DFT results

At the SG4 level, tetragonal Sc$_4$Pt$_3$Zn (P4/mmm) (-0.8% isotropic strain within the (001) plane) shows a calculated E$_g$ of 0.0 eV.
At the WC level, tetragonal Nb$_3$Si$_2$ (P4/mbm) ((100) plane strained biaxially by +1.6%, remaining dimensions unchanged) shows a calculated E$_g$ of 0.0 eV.
At the ωB97X level, trigonal AlB$_2$N$_2$P (P3m1) (at 4 gigapascals) shows a calculated E$_g$ of 5.6 eV.
When C11H12FIN4O3 (P1) is measured, the volume is 10.30 Å³/atom (293 K, diffraction). According to HSE06+D3, triclinic C$_{11}$H$_{12}$FIN$_4$O$_3$ (P1) has a mean atomic volume of 10 Å3/atom.
According to HSE06, tetragonal Cs$_4$RbCuO$_2$Se (P4/mmm) has a cell parameter a of 5.920 Å, a length of lattice vector c of 9.164 Å, a calculated density of 4.093 g/cm³ and an average distance from each atom to its closest neighbor of 2.659 Å.
According to PBEsol+DMFT, orthorhombic TiIr$_2$ (Cmcm) has a largest lasting magnetic moment of any d shell in the paramagnetic regime of 0.094 Bohr magnetons, a largest instantaneous d-electron local moment of 1.571 Bohr magnetons and a quasiparticle mass renormalisation of 1.044.
According to B1WC, SrCaCu4O4 (I-4m2) has a calculated minimum direct band gap of 2.902 eV.
At the HSE06+D3 level, C6H12S2 (P-1) (at 1.5 GPa) shows a maximum first-shell S–neighbour separation r$_{max}$ of 1.787 Å and a relative volume change of -11.79 %.